When Nb2Fe (Cmmm, #65) (double counting: fixed, bands: pbesol, kelvin: 600) is calculated with PBEsol+DMFT at 600 K with a fixed double counting, the minimum of the magnetic-ion character at the VBM and at the CBM (DMFT, 0 if gapless or if the gap is set by a wide band) is 0.00 %.

We ran r2SCAN on Cs2PbCdO4 (I-4, #82) and found that its theoretical density is 6.17 g/cm^3, its E_hull (compound itself excluded from the hull) is 49 meV atom⁻¹ and its cohesive energy E_c is 3.34 eV per atom.

We ran r²SCAN+U+rVV10 on V2WO7 (Cm, #8) and found that its E_form is -2.31 eV per atom.

We ran r2SCAN on Fe3CoAl4 (I4/mmm) and found that its average volume per atom is 12.2 Å³ per atom.

When Ba2LaAg2 (R-3, #148) is calculated with r2SCAN, the maximum local magnetic moment is 0.08 Bohr magnetons, the net magnetization is 0.02 T and the Fermi-level spin polarization magnitude is 2 %.

We ran r2SCAN on zinc silicate-III and found that its G-modulus is 38 GPa and its elastic modulus (E) is 100 GPa.

When NbMn2C2 (R-3m) is calculated with r2SCAN, the G-modulus is 123 GPa and the elastic modulus (E) is 306 GPa.

We ran r2SCAN on Li2Mn2GaTe5 (P2_1, #4) and found that its net spin moment is 0.90 Bohr magnetons per atom.

When Li3O (P4/nmm, #129) is calculated with r2SCAN, the net spin moment is 0.00 Bohr magnetons per atom.

When Mg3RuO5 (Cc) is calculated with r2SCAN, the computed band-gap energy is 0.79 eV.

We ran r2SCAN on Al2Ge (Immm) and found that its E_form is 0.21 eV per atom.

When a (201)-oriented surface of BaSbAs2 (C2/m, #12) is calculated with r²SCAN+rVV10, the surface energy γ is 0.63 J m⁻².

When NaLaCr2O4 (P4/mmm, #123) is calculated with r²SCAN+U, the net spin moment is 0.00 Bohr magnetons per atom.

We ran r2SCAN on alpha-magnesium sesquicarbide and found that its average volume per atom is 12.5 Å³ per atom.

We ran HSE06 on rubidium cyanate (Pbcm, #57) and found that its computed band-gap energy is 6.28 eV.

We ran r2SCAN on NdVAsO (P4/nmm) (remark: 4f moments left out) and found that its maximum local magnetic moment is 1.49 Bohr magnetons, its net magnetization is 0.00 T, its Fermi-level spin polarization magnitude is 0.00 % and its FM stabilisation energy against the most favourable competing order is -90 meV per magnetic atom.

We ran r²SCAN+U on LiNi2O(PO4) (I41md) and found that its maximum local magnetic moment is 1.69 Bohr magnetons, its net magnetization is 0.00 T and its FM stabilisation energy against the most favourable competing order is -6 meV per magnetic atom.

In experiments on MnSi (P213), the bulk modulus is 167 GPa (X-ray diffraction in a diamond anvil cell). When manganese monosilicide (P4/mmm, #123) is calculated with r2SCAN, the bulk elastic modulus is 141 GPa.

When a (11-20)-oriented surface of Zr2AlN MAX phase is calculated with r2SCAN, the surface energy γ is 1.92 J m⁻².

When beryllium oxide (P6_222, #180) is calculated with DD-r²SCANH, the minimum direct energy gap less the fundamental gap with the dielectric-dependent hybrid DD-r²SCANH is 0.34 eV.

When Co2Ti4N3 (P4/mmm, #123) is calculated with PBEsol with the coupling to phonons, the electronic specific heat coefficient γ is 15.14 mJ/(mol K²).

When Hf2Te5 (P2_1/m, #11) is calculated with r²SCAN+rVV10, the theoretical density is 7.82 g/cm^3, the E_hull (compound itself excluded from the hull) is 15 meV atom⁻¹, the cohesive energy E_c is 4.53 eV per atom and the electronic density of states at the Fermi level N(E_F) is 0.23 per eV per atom.

We ran r2SCAN on CaMn2N3 (P2/c) and found that its net spin moment is 0.00 Bohr magnetons per atom.

We ran r2SCAN on a (100)-oriented surface of YFeC (P4_2/mmc, #131) and found that its WF is 2.89 eV.